DFT results

With PET-MAD-S 1.6 (machine-learned potential), we obtain for Cd1 N2 Si1 in R3m, No. 160 (-0.5% isotropic strain within the (0001) plane) a volume of 12.0 Å³/atom.

With LDA, we obtain for Br2 In1 P2 V1 in P-6m2, No. 187 (uniaxial strain ε = -2% along [1-100]) a volume of 21.7 Å³/atom.

With PBEsol, we obtain for As2 Pd2 Sr1 in I4/mmm, No. 139 a volume of 19.5 Å³/atom.

As measured, BaI2 (Pnma) has a volume of 42.18 Å³/atom (diffraction). Calculations on BaI2 in P-3m1 with PBEsol+D3(BJ) yield a volume of 46.8 Å³/atom.

Calculations on Nb3Ti2N5 in I4/mmm with LAK yield a volume of 10.6 Å³/atom.

Calculations on S1 Sb1 Sc1 Te2 in R3m, No. 160 with PBE+D3(BJ) yield a volume of 26.3 Å³/atom.

Calculations on O8 Ta3 W1 in Cmmm, No. 65 (+3% isotropic strain within the (001) plane) with PBE yield a volume of 12.3 Å³/atom.

With PET-OMat-S (machine-learned potential), we obtain for CsLiPb2Cl6 in P4/mmm a volume of 36.8 Å³/atom.